{"compound": "C2Cl4N3P", "space_group": "Cmcm", "system": "under 4 GPa", "method": "HSE06+D3(BJ)", "mean atomic volume [A^3/atom]": 16.2}
{"compound": "V2Mn4GeSi", "space_group": "I4mm", "method": "MACE-MPA-0 (machine-learned potential)", "E_form [eV atom⁻¹]": -0.36}
{"compound": "Bi4SnCd3Cu4", "space_group": "P-43m", "method": "DFT (r2SCAN)", "E_form [eV atom⁻¹]": 0.10}
{"compound": "Ta2Ba4O9", "space_group": "P63/m", "system": "uniaxial [1-100] strain of +1.2%", "method": "LC-ωPBE", "computed band gap E_g [eV]": 10.97}
{"compound": "Ti4O5", "space_group": "I4/m", "system": "(001)-plane biaxial strain: +2%, cell clamped out of plane", "method": "hybrid DFT (HSE06)", "density of states N(E) averaged over approximately E_F ± 0.2 eV [states/eV per atom]": 0.313, "strain energy E_s [meV atom⁻¹]": 12.94, "mean in-plane normal stress in the tension-positive convention [GPa]": 9.751}
{"compound": "ordered InSb0.5As0.5", "space_group": "P-6m2", "system": "under 1 GPa", "method": "DFT-PBEsol", "mean atomic volume [A^3/atom]": 24.9}
{"compound": "Co2Si", "space_group": "P63/mmc", "method": "DFT (r2SCAN)", "mean atomic volume [A^3/atom]": 10.3, "experimental value": "Co2Si (Pnma): volume = 10.89 Å³/atom (diffraction)"}
{"compound": "CaAgSb", "space_group": "P-6m2", "method": "DFT (r2SCAN)", "mean atomic volume [A^3/atom]": 26.0, "experimental value": "CaAgSb (Pnma): volume = 24.75 Å³/atom (diffraction)"}
{"compound": "AgPdHf", "space_group": "I4mm", "system": "+1% axial strain along [110] at fixed cross-section", "method": "vdW-DF2", "density of states N(E) averaged over approximately E_F ± 0.2 eV [states/eV per atom]": 0.464, "avg. Fermi velocity v_F [10⁵ m/s]": 4.761, "strain energy E_s [meV atom⁻¹]": 1.353, "σ (uniaxial, tension positive) [GPa]": 2.127}
{"compound": "Fe2Au2Sr3O5Se2", "space_group": "I4/mmm", "method": "r²SCAN+SOC", "density of states N(E) averaged over approximately E_F ± 0.4 eV [states/eV per atom]": 0.184, "largest on-site spin moment [μ_B]": 3.790, "magnitude of the largest atomic orbital magnetic moment [μ_B]": 0.032}
{"compound": "IrMoTiO9", "space_group": "P4mm", "method": "r²SCAN+rVV10", "remark": "doubtful: it includes the strain energy of another functional's geometry", "E_form [eV atom⁻¹]": -1.48}
{"compound": "CaHgPH", "space_group": "R-3m", "method": "AM05", "m_e* [m0]": 0.54}
{"compound": "MoW2SiC4", "space_group": "P3m1", "system": "P3m1 ordered phase, 40% dissimilar pairs", "method": "RPA@r²SCAN", "energy per atom referenced to the P3m1-ordered phase with 20% unlike pairs [meV atom⁻¹]": -0.489}
{"compound": "Ni2UP2", "space_group": "P4/nmm", "method": "DFT-PBEsol", "remark": "doubtful", "c-axis length [Å]": 8.756}
{"compound": "Fe4RuTi5", "space_group": "P4/mmm", "system": "uniaxial [110] strain of +1.6%", "method": "DFT (LDA)", "computed band gap E_g [eV]": 0.00}
{"compound": "Ti2Pd4Ni2B", "space_group": "I4/mmm", "method": "DFT-PBEsol", "remark": "doubtful: the cell is unstable against strain in DFT", "second-order elastic constant C11 [GPa]": 146.2, "second-order elastic constant C12 [GPa]": 288.4, "second-order elastic constant C13 [GPa]": 167.7, "second-order elastic constant C33 [GPa]": 235.7, "second-order elastic constant C44 [GPa]": -24.34}
{"compound": "Ga3Ru2Ti3", "space_group": "P-62m", "method": "MACE-MPA-0 (machine-learned potential)", "lowest zone-center optical phonon frequency (negative if imaginary) [cm^-1]": 83.95}
{"compound": "SnAlFe6C2", "space_group": "Fm-3m", "method": "HISS", "density of states N(E) averaged over approximately E_F ± 0.2 eV [states/eV per atom]": 0.281, "spin polarisation near the Fermi level [%]": -61.53, "largest on-site spin moment [μ_B]": 2.268}
{"compound": "WCo2Si3", "space_group": "P-4m2", "method": "PET-OMat-S (machine-learned potential)", "remark": "without LO-TO splitting", "highest optical phonon frequency at Γ [cm^-1]": 386}
{"compound": "Xe", "space_group": "Im-3m", "method": "LDA (VWN)", "m_e* [m0]": 0.45}
{"compound": "SnAlTa4", "space_group": "I422", "system": "using the Ta4AlGe cell parameters", "method": "DFT (r2SCAN)", "mean nearest-neighbor separation [Å]": 2.655, "average Sn-site bond length (10 nearest neighbors) [Å]": 2.674}
{"compound": "Pr2Ru2Al2C", "space_group": "C2/m", "method": "DFT (r2SCAN)", "density of states N(E) averaged over approximately E_F ± 0.2 eV [states/eV per atom]": 0.766, "spin polarisation near the Fermi level [%]": 28.90, "largest on-site spin moment [μ_B]": 1.935}
{"compound": "MoTa4Zr", "space_group": "Amm2", "method": "MACE-MPA-0 (machine-learned potential)", "mean atomic volume [A^3/atom]": 18.4}
{"compound": "Au8Mo", "space_group": "I4/mmm", "method": "DFT (r2SCAN)", "computed band gap E_g [eV]": 0.00}